S1 Sb2 Se2 (R3̄m) by r²SCAN+D4 -> calculated least direct gap 0.19 eV; vs experiment: S1 Sb2 Se2 (alloy, Pnma): band gap = 1.25 eV (nanostructure, optical absorption)
Bi1 Hf1 Ir1 Pt3 Sb3 Sc3 (R3m) by r2SCAN -> calculated least direct gap 0.79 eV
Mg1 Se4 Zn3 (P4̄3m) by HSE06 -> calculated least direct gap 2.64 eV
F1 Fe3 O4 (Cmcm) by HSE06 -> calculated least direct gap 3.38 eV
Ac1 S2 (Pnma) by HSE06 -> calculated least direct gap 2.30 eV
Ca1 N2 Si1 (I4̄2d) by HSE06 -> calculated least direct gap 5.58 eV; vs experiment: Ca1 N2 Si1 (Pbca): optical gap = 4.5 eV (at an unstated temperature, by diffuse reflectance)
Al2 Te3 (C2/m), spin-unpolarized by r²SCAN+rVV10 -> calculated least direct gap 1.43 eV; vs experiment: Al2 Te3 (hexagonal, P63mc): band gap = 2.2 eV
Fe1 O3 Y1 (R3c) by HSE06 -> calculated least direct gap 4.05 eV, calculated band gap with spin-orbit coupling 3.99 eV; vs experiment: Fe1 O3 Y1 (Pnma): band gap = 2.58 eV